Calculated properties

Crystal & Space group & Case & Theory & Remark & Result & lab value \\
\hline
Ti2Sn3O10 & P42/mnm & - & PBEsol & - & calculated band gap 1.6 eV & - \\
ordered W$_{0.5}$Mo$_{0.5}$BiI & P$\bar{6}$m2, No. 187 & - & rev-vdW-DF2 & - & energy of formation 0.5 eV per atom & - \\
CrO$_3$ & Ama2, No. 40 & +1.5% uniaxial strain along [001], other dimensions held & PBE+D3(BJ) & - & mean distance to the nearest neighbour 1.626 Å; shortest distance from O to its first shell of neighbours 1.581 Å; longest distance from O to its first shell of neighbours 1.756 Å & - \\
ordered Mg$_{0.4}$Zn$_{0.6}$O & Imm2, No. 44 & +0.5% biaxial strain in the (010) plane & PBEsol & - & longest distance from Zn to its first shell of neighbours 1.988 Å; strain normal to the (010) plane -0.454 % & - \\
Hf2ZrSSe5 & P3m1 & -0.8% biaxial strain in the (0001) plane & PBE+D3(BJ) & doubtful: the gap is so narrow that the bands may be crossed or inverted & calculated band gap 0.1 eV & - \\
Rb2Sn2O3 & R-3m & +1% biaxial strain in the (0001) plane & PBE & - & volume 25 Å³ per atom & unstrained Rb2Sn2O3 (R-3m): volume 23.07 Å³/atom (diffraction) \\
SiC2 & P-3m1 & - & GW (G₀W₀@PBE) & - & calculated band gap 0.9 eV & - \\
NiCl$_2$ & - & 2D slab, +1.2% biaxial strain in its plane & PBE+U & - & electron affinity 4.6 eV & - \\